Calculated properties

Q: What does LDA give for ordered Sn<sub>0.1</sub>Si<sub>0.4</sub>Ge<sub>0.5</sub> (R3m, #160) (biaxially strained by -2% in the (0001) plane)?
A: The DOS within ~0.2 eV of E<sub>F</sub> is 0.090 states/eV per atom.

Task: estimate the rev-vdW-DF2 result for TaAsCl (R3m, #160) (sheared by +2.4% between the [1-100] and [0001] axes).
Answer: DOS within ~0.2 eV of E<sub>F</sub> 0.558 states/eV per atom, average band velocity magnitude at E<sub>F</sub> 3.534 10⁵ m/s, E(ε) − E(0) 0.420 meV/atom and shear stress 0.288 GPa

Q: What does PBEsol give for GaFe<sub>2</sub>P (P2<sub>1</sub>, #4)?
A: The ΔH<sub>f</sub> is -0.37 eV/atom.

Task: estimate the PBE result for C15b Laves phase SnCu<sub>4</sub>Mg (uniaxial [110] strain of +1.5%, laterally clamped) (remark: doubtful).
Answer: DOS within ~0.2 eV of E<sub>F</sub> 0.154 states/eV per atom

Task: estimate the PBE result for ScLuY<sub>2</sub>O<sub>6</sub> (P3m1, #156) (ordered P3m1 structure with 40% unlike-atom pairs).
Answer: theoretical VBM–CBM gap 3.64 eV

Task: estimate the WC result for a two-dimensional (2D) nanosheet of WSSe (uniaxial Δa/a<sub>0</sub> = +2%, with a the shortest lattice vector).
Answer: electron affinity (EA) 3.90 eV

Measurements on unstrained CdTe (F-43m) find a highest zone-centre phonon of 141 cm⁻¹ (Raman scattering).
Task: estimate the Stillinger-Weber (force field) result for wurtzite CdTe (P63mc) (-0.5% biaxial strain in the (0001) plane) (remark: without LO-TO splitting).
Answer: highest phonon wavenumber at q = 0 (without LO–TO splitting) 205 1/cm

Task: estimate the revPBE result for MoN (P6<sub>3</sub>mc, #186).
Answer: atomic volume 12.0 Å^3/atom

Task: estimate the HSE06@PBE result for Ta<sub>2</sub>LuYO<sub>8</sub> (C2, #5) (biaxially strained by +1.2% in the (001) plane).
Answer: theoretical E<sub>g</sub>^dir 6.244 eV

Q: What does PBEsol give for a sheet of SnGeBi4Se4Te4 (remark: doubtful)?
A: The electron affinity (EA) is 4.80 eV.

Q: What does PBEsol give for a two-dimensional (2D) nanosheet of ordered Cd<sub>0.5</sub>Zn<sub>0.5</sub>F<sub>2</sub> (+3.6% uniaxial strain along the shortest lattice vector, other dimensions fixed)?
A: The ionisation energy is 8.68 eV.

Task: estimate the PBEsol result for CdKF<sub>3</sub> (Pm-3m, #221) (in the unit cell of KMnF<sub>3</sub>).
Answer: theoretical VBM–CBM gap 2.95 eV

Q: What does PBE+U give for GaAlCu<sub>2</sub>O<sub>4</sub> (P-3m1, #164)?
A: The modulus of rigidity (Hill average) is 62.31 GPa, the VRH Young's modulus is 164.6 GPa, the C<sub>11</sub> is 246.6 GPa, the C<sub>12</sub> is 77.63 GPa and the C<sub>13</sub> is 79.17 GPa.

Task: estimate the HSE06 result for TaTi<sub>2</sub>Hf<sub>2</sub>N<sub>5</sub> (Imm2, #44).
Answer: theoretical VBM–CBM gap 0.00 eV

Task: estimate the GFN1-xTB (tight binding) result for ordered Sn<sub>0.5</sub>Ge<sub>0.25</sub>Si<sub>0.25</sub> (R3m, #160) (at 1 GPa).
Answer: wavenumber of the lowest-lying optical phonon at the Brillouin zone centre (negative if imaginary) 33.48 1/cm

Q: What does SevenNet-0 (machine-learned potential) give for VMnO<sub>4</sub> (Cmmm, #65) (remark: without LO-TO splitting)?
A: The highest phonon wavenumber at q = 0 (without LO–TO splitting) is 709 1/cm.

Q: What does vdW-DF-cx give for AgMg (Pm-3m, #221) (remark: without LO-TO splitting)?
A: The highest phonon wavenumber at q = 0 (without LO–TO splitting) is 218 1/cm.

Q: What does rev-vdW-DF2 give for PbGeO<sub>2</sub> (Cmc2<sub>1</sub>, #36)?
A: The electron band mass is 0.34 m0.

Task: estimate the PBEsol result for SnZrSr<sub>2</sub>O<sub>6</sub> (Amm2, #38).
Answer: atomic volume 13.7 Å^3/atom

Q: What does PET-OMAD-S (machine-learned potential) give for InV<sub>4</sub>C<sub>3</sub> (P6<sub>3</sub>/mmc, #194) (biaxially strained by +4.5% in the (0001) plane)?
A: The E(ε) − E(0) is 45.57 meV/atom and the direction-averaged in-plane stress σ<sub>ip</sub> (positive for tension) is 14.48 GPa.

Q: What does SevenNet-0 (machine-learned potential) give for rhombohedral Li2IrReO6 (R3) (-2% biaxial strain in the (0001) plane)?
A: The E(ε) − E(0) is 4.579 meV/atom and the direction-averaged in-plane stress σ<sub>ip</sub> (positive for tension) is -3.633 GPa.

Task: estimate the PBEsol result for ordered GaAs<sub>0.5</sub>Sb<sub>0.5</sub> (R3m, #160).
Answer: ΔH<sub>f</sub> -0.19 eV/atom

Task: estimate the PET-MAD-S 1.6 (machine-learned potential) result for ordered Zr<sub>0.25</sub>Ti<sub>1.75</sub>N (Amm2, #38).
Answer: incompressibility 195 GPa

Task: estimate the HSE06 result for tetragonal TiPbO<sub>3</sub> (P4mm, #99) (biaxially strained by -3.6% in the (001) plane).
Answer: theoretical E<sub>g</sub>^dir 3.755 eV

Q: What does LDA give for Nb<sub>2</sub>S<sub>2</sub>SeTe (P3m1, #156) (in the unit cell of Mo<sub>2</sub>S<sub>2</sub>SeTe)?
A: The DOS within ~0.2 eV of E<sub>F</sub> is 1.085 states/eV per atom.

Task: estimate the r2SCAN result for Na<sub>2</sub>AlBZrO<sub>6</sub> (R3m, #160).
Answer: theoretical E<sub>g</sub>^dir 3.583 eV

Q: What does PBE+SOC give for gray tin (Sn) (remark: doubtful)?
A: The DOS within ~0.2 eV of E<sub>F</sub> is 0.067 states/eV per atom.

Task: estimate the PBEsol result for CrTaN<sub>2</sub> (Imm2, #44).
Answer: magnetic moment per atom 0.05 μB/atom

Task: estimate the PBE result for ordered In<sub>0.25</sub>Ga<sub>0.75</sub>Sb (Amm2, #38) (at 4 GPa).
Answer: atomic volume 29.2 Å^3/atom

Q: What does PBEsol give for TiNbN<sub>2</sub> (P-6, #174)?
A: The atomic volume is 10.8 Å^3/atom.

Q: What does PBE give for Pb<sub>3</sub>Sn<sub>3</sub>Si<sub>2</sub> (P3m1, #156) (+1% strain applied along the [1-100] axis)?
A: The E(ε) − E(0) is 0.622 meV/atom and the longitudinal stress in uniaxial tension (+) or compression (−) is 0.529 GPa.

Task: estimate the PBEsol result for rock-salt AgCl (Fm-3m) (+0.75% uniaxial strain along [110]).
Answer: E(ε) − E(0) 0.053 meV/atom and longitudinal stress in uniaxial tension (+) or compression (−) 0.127 GPa